Computed values

ordered W0.5Mo0.5N [P3m1, No. 156], neutral V_Mo (site 1 of 2), 32-atom simulation cell, -2% equibiaxial strain parallel to (0001) | GGA-PBE | mean outward relaxation of the nearest neighbours around the defect: 0.009 angstrom | greatest distance moved by any host atom: 0.178 angstrom
GaLaSb2(110) surface [C222_1, No. 20], thickness t = 12.8 Å | GGA-PBEsol | work function Φ: 4.4 eV
alpha-lithium nitride(10-10) surface, thickness t = 12.5 Å | GGA-PBEsol | CBM depth below vacuum: 1.9 eV
indium arsenide (InAs), (110) slab, thickness t = 10.9 Å | r²SCAN | ionisation energy: 5.1 eV; vs experimental value: ionisation energy 5.42 eV ((110) face)
ordered Ga0.8Al0.2As(11-20) surface [Cm, No. 8], thickness t = 8.1 Å | SevenNet-0+D3(BJ) (machine-learned potential) | surface formation energy: 0.8 J/m^2
Ru2YP2(100) surface [I4/mmm, No. 139], thickness t = 10.0 Å | AM05 | work function Φ: 3.9 eV
tantalum nickel selenide (Ta2NiSe5) [Cmcm, No. 63], 2D slab, 1 monolayer | PBE+D3(BJ) | mean nearest-neighbour (NN) spacing: 2.469 angstrom | z_max − z_min of the atomic positions: 4.405 angstrom | lattice constant a: 3.448 angstrom | b-axis length: 15.55 angstrom
ordered Sc0.5In0.5N(11-20) surface [R-3m, No. 166], thickness t = 6.5 Å | GGA-PBE | CBM depth below vacuum: 3.9 eV
magnesium silicide (Mg2Si) [Fm-3m, No. 225] | GGA-PBE | theoretical E_LUMO − E_HOMO: 0.193 eV
AlB3P2Sb2 [Cmm2], Si substituting for B (next to 2 P and 2 Sb), 1 in 12 | GGA-PBEsol | average DOS within approximately ±0.4 eV of the Fermi level: 0.130 states/eV per atom
Sn2AuCu5 [Amm2, No. 38] | PET-OMAD-S (machine-learned potential) | Hill-averaged shear modulus GH: 31.78 GPa | VRH Young's modulus: 87.07 GPa | νH: 0.370
SnPbZrTiO6 [Pmm2] | SevenNet-l3i5 (machine-learned potential) | E_form: -2.4 eV atom⁻¹